trigonal Mo₂ZrSiC₄ (P3m1), (101̄0) plane strained biaxially by +1% / r²SCAN / c-axis lattice parameter: 10.23 angstrom / density: 5.721 g cm⁻³ / mean nearest-neighbour distance: 1.986 angstrom / minimum first-shell distance around Si: 1.871 angstrom / distance from silicon to the furthest atom in its first coordination sphere: 2.053 angstrom / (101̄0) out-of-plane strain: -0.876 %
tetragonal Ni₂PtPdGeSi (P4mm) / PBEsol (remark: without LO-TO splitting) / maximum zone-center phonon frequency (no LO-TO splitting): 416 cm-1
rhombohedral VNa₃H₆ (R3̄), using the Na₃CrH₆ cell parameters / PET-OMat-S (machine-learned potential) / min. optical phonon freq. at Γ (imag. as negative): -225.5 cm-1
orthorhombic CdZnCl₄ (P222₁) / r²SCAN / min. optical phonon freq. at Γ (imag. as negative): 28.58 cm-1 / mean clamped-ion dielectric constant: 2.841 / direction-averaged n(0): 1.685
orthorhombic Mg₃CdTe₄ (Pmm2) / HSE12 / computed VBM–CBM gap: 3.01 eV [experimental value: Mg3CdTe4 (alloy, F-43m): band gap 2.8 eV (film)]
Ta2WSi6 (C222) / WC / V/N: 14.1 Å^3/atom
triclinic Sn₂Ag₄SeS₃Te₂ (P1) / SevenNet-0+D3(BJ) (machine-learned potential) / enthalpy of formation: -0.18 eV/atom
cubic Rh₃Nb (Pm3̄m) / r2SCAN-L / mean density of states in a window of roughly ±0.2 eV centred on E_F: 0.594 states/eV per atom / mean carrier speed at the Fermi energy: 5.032 10⁵ m/s
trigonal IrKTe₂ (P3̄m1) / PBEsol (remark: doubtful) / static dielectric constant κ: 14.2
L12 Pd₃V / r²SCAN / mean carrier speed at the Fermi energy: 2.679 10⁵ m/s / maximum atom-resolved spin moment: 1.607 Bohr magnetons
rhombohedral BaB₂HfO₆ (R3̄), [112̄0] axis strained uniaxially by +1% / MACE-MPA-0+D3(BJ) (machine-learned potential) / V/N: 13.2 Å^3/atom [experimental value: unstrained BaB2HfO6 (R3c): volume 13.00 Å³/atom (295 K, diffraction)]
YTiO (P4/nmm) / HSE06 / V/N: 15.3 Å^3/atom